Simulation summary

When zinc-blende ZnSe (space group F4̄3m) ([110] axis strained uniaxially by -1.2%) is calculated with DFT (PBE), the electron effective mass m* is 0.09 m₀. As measured, unstrained ZnSe (zincblende, F-43m) has an electron mass of 0.17 m_e (300 K, density-of-states).

We ran PBE+D3(BJ) on rhombohedral NaAsS₂ (space group R3̄m) (at 4.5 GPa) and found that its cell volume per atom is 18.2 Å3/atom. Experimentally, NaAsS2 (P21/c) at ambient pressure has a volume of 23.00 Å³/atom (diffraction).

We ran PET-OMat-S (machine-learned potential) on SnSi4Ge5 (space group Cm) and found that its Debye temperature (elastic) is 374.3 K.

We ran DFT (PBEsol) on orthorhombic Sr₂SnS₄ (space group Ama2) ((010) plane strained biaxially by -2.4%) and found that its unit cell dimension a is 9.708 Å, its cell parameter along the b axis is 10.47 Å, its c-axis lattice parameter is 7.036 Å, its D_calc is 3.923 g/cc, its nearest-neighbor distance averaged over all atoms is 2.521 Å and its shortest bond length from S to its first coordination sphere is 2.385 Å. In the lab, Sr2SnS4 (Ama2) shows a = 9.977, b = 10.311, c = 7.243 Å (powder X-ray diffraction, on the paper's own axes). In the lab, unstrained Sr2SnS4 (orthorhombic) shows a density of 3.66 g/cm³ (calculated from larger X-ray cell).

When monoclinic RuNi₃Ge₄ (space group Pm) is calculated with DFT (PBEsol), the calculated energy band gap is 0.00 eV.

We ran DFT (PBE) on SnGeSi6 (space group P-42m) (+2.25% uniaxial strain along [110]) and found that its unit cell dimension a is 5.703 Å, its c-axis lattice parameter is 5.605 Å, its D_calc is 3.278 g/cc, its nearest-neighbor distance averaged over all atoms is 2.428 Å, its shortest bond length from Ge to its first coordination sphere is 2.441 Å and its maximum distance from Ge to its first-shell neighbors is 2.459 Å.

We ran DFT (PBEsol) on monoclinic MnZnS₂ (space group Cm) ((001) plane strained biaxially by +1.5%) and found that its calculated energy band gap is 1.24 eV.

We ran rev-vdW-DF2 on ZnSiP2 (space group R3m) and found that its D_calc is 3.336 g/cc, its nearest-neighbor distance averaged over all atoms is 2.258 Å, its unit cell dimension a is 3.801 Å, its c-axis lattice parameter is 18.55 Å and its average distance from the Zn site to its 3 nearest neighbors is 2.288 Å. As measured, ZnSiP2 (I-42d) has a density of 3.39 g/cm³ (X-ray).

We ran DFT (PBEsol) on Ba2HfPbO6 (space group Cmmm) (on the lattice of Sr2HfPbO6) (remark: doubtful) and found that its hole effective mass m_h* harmonically averaged over directions is 0.553 m₀.

When tetragonal HfTi₂N₂O (space group I4mm) is calculated with DFT (PBEsol), the lowest optical phonon frequency at Γ (imaginary shown as negative) is 134.1 cm-1.

When orthorhombic Au₃TaS₂Te₂ (space group Cmm2) is calculated with DFT (LDA), the lowest optical phonon frequency at Γ (imaginary shown as negative) is 34.81 cm-1.

We ran LDA+U on orthorhombic TiSiO₄ (space group Cmmm) and found that its incompressibility is 269 GPa.

When trigonal HgCdSTe (space group P3m1) (same cell size and shape as HgZnSTe) is calculated with DFT (PBEsol), the nearest-neighbor distance averaged over all atoms is 2.515 Å and the average Cd-site bond length (first coordination sphere) is 2.435 Å.

When tetragonal SnCO₄ (space group I4̄) ((001) plane strained biaxially by +1.2%) is calculated with DFT (PBE) (remark: without LO-TO splitting), the highest phonon wavenumber at q = 0 (without LO–TO splitting) is 942 cm-1.

We ran DFT (PBE) on hexagonal W₆ZnSiSe₆ (space group P6̄) ([0001] axis strained uniaxially by +2.25%) and found that its cell volume per atom is 19.7 Å3/atom.

When cubic Cs₂NaAlF₆ (space group Fm3̄m) is calculated with mBJ, the electron effective mass m* is 0.77 m₀.

When fcc Cu is calculated with DFT (LDA) (remark: doubtful), the incompressibility is 201 GPa. When it is measured, the bulk modulus is 137 GPa (fcc, 298 K).

We ran DFT (PBE) on MgCd2Mn3Te6 (space group P4/mmm) (at 1 GPa) and found that its D(E) averaged from about 0.4 eV below to about 0.4 eV above E_F is 0.371 states/eV per atom, its spin polarisation in the vicinity of the Fermi level is -4.22 % and its highest spin moment of any atom is 4.309 μB.

When tetragonal SnNiPF (space group P4/mmm) is calculated with CHGNet 0.3.0 (machine-learned potential), the lowest optical phonon frequency at Γ (imaginary shown as negative) is -235.6 cm-1.

When monoclinic RbH₂PO₄ (space group P2₁/c) is calculated with PBE+D3(BJ), the calculated energy band gap is 5.16 eV.

We ran DFT (r2SCAN) on orthorhombic LuYAl₂O₆ (space group Imm2) and found that its Debye temperature (elastic) is 615.3 K.

We ran SevenNet-l3i5 (machine-learned potential) on trigonal InGaAl₂N₄ (space group P3m1) and found that its elastic modulus C44 is 69.44 GPa.

We ran PET-OMat-S (machine-learned potential) on tetragonal ordered Ta₀.₅Nb₀.₅C (space group P4/mmm) and found that its formation energy is -0.58 eV per atom.

When SrCd2CO (space group P3m1) is calculated with DFT (PBE), the D(E) averaged from about 0.2 eV below to about 0.2 eV above E_F is 0.188 states/eV per atom.